1. MoReS₄ in No. 164, at a pressure of 4 GPa: PBE+D3(BJ) DOS within ~0.4 eV of E_F 0.423 states/eV per atom
2. Sn2GeSiO8 in I-4: GGA-PBE (remark: doubtful: it includes the strain energy of another functional's geometry) formation energy -1.73 eV atom⁻¹
3. PtSb in No. 194, wurtzite starting geometry: GGA-PBEsol formation energy -0.15 eV atom⁻¹
4. Au2MgSiS4 in I-42m, at 4 GPa: GGA-PBEsol volume per atom 19.9 Å³/atom
5. La2ScAlO6 in C2/m: DFT-LDA volume per atom 11.6 Å³/atom
6. CHf₃N₂ in No. 12, C2/m configuration, 39% heteroatomic pairs: r²SCAN formation energy -1.77 eV atom⁻¹
7. K₆O₇Si₂ in No. 14, +3% isotropic strain within the (100) plane: GGA-PBE volume per atom 18.4 Å³/atom [experimental value: unstrained K6O7Si2 (P21/c): volume 17.05 Å³/atom (diffraction)]
8. SSe₂Y₂ in No. 187, +2% isotropic strain within the (0001) plane: PET-OMat-S (machine-learned potential) strain energy per atom 11.10 meV/atom, mean in-plane normal stress in the tension-positive convention 2.831 GPa
9. F₂Mg in No. 205: HSE06@PBE computed direct band gap 9.672 eV [experimental value: F2Mg (P42/mnm): band gap 12.2 eV]
10. stishovite (O₂Si) in No. 136: HSEsol computed direct band gap 7.150 eV [experimental value: optical gap 8.75 eV (single crystal, 290 K, optical absorption threshold)]
11. C₆Si₅Sn in No. 156: GGA-PBEsol volume per atom 11.3 Å³/atom
12. AgAsBa in No. 194, +1.5% [0001] uniaxial strain: PBE+D4 strain energy per atom 1.193 meV/atom, σ_uniaxial (tensile > 0) 0.884 GPa
13. AlAu₃InLa in No. 10: GGA-PBE ⟨d⟩ from the In site to its 8 NNs 2.902 Å
14. C₆Si₅Zr in No. 156: RPBE hole conductivity effective mass (directional harmonic mean) 0.852 mₑ
15. VNbN2 in P3m1: GGA-PBE volume per atom 12.0 Å³/atom
16. CaNiO2 in R-3m: rigid-ion Morse (force field) (remark: doubtful: it relaxed to a cell whose proportions differ from the given one's by over 8%) C44 92.23 GPa, ν_VRH 0.287, polycrystalline P-wave velocity 7.093 km s⁻¹, S-wave velocity of the polycrystalline material 3.874 km s⁻¹, θ_D from the mean sound velocity 572.9 K
17. N₇Nb₂Ti₅ in No. 12, (010) biaxial strain, ε_∥ = +2.25%, ε_⊥ = 0: GGA-PBE DOS within ~0.4 eV of E_F 0.474 states/eV per atom, strain energy per atom 20.22 meV/atom, mean in-plane normal stress in the tension-positive convention 13.70 GPa
18. TiW₆ in No. 69, (001) biaxial strain, ε_∥ = +2.4%, ε_⊥ = 0: GGA-PBEsol DOS within ~0.2 eV of E_F 0.613 states/eV per atom, strain energy per atom 34.42 meV/atom, mean in-plane normal stress in the tension-positive convention 14.03 GPa
19. C₃N₄Ti₇ in No. 107: PET-OMat-S (machine-learned potential) minimum optical phonon frequency ω_min at the Γ point (imaginary modes negative) 120.4 cm⁻¹
20. As₃Ga₇PSb₃ in No. 1: HSE06+D3(BJ) computed direct band gap 0.852 eV
21. ordered In₀.₅Ga₀.₅Se₀.₅Te₀.₅ in No. 132: MACE-MPA-0 (machine-learned potential) formation energy -0.41 eV atom⁻¹
22. LiMn₂Te₄ in No. 227: DFT-LDA total magnetic moment per atom 0.96 μ_B/atom
23. C₃Hf₂Nb in No. 164: SevenNet-0 (machine-learned potential) (remark: without LO-TO splitting) highest phonon wavenumber at q = 0 (without LO–TO splitting) 602 cm⁻¹
24. AlC₄SiTi₆ in No. 187: TPSS (remark: doubtful: it includes the strain energy of another functional's geometry) formation energy -0.91 eV atom⁻¹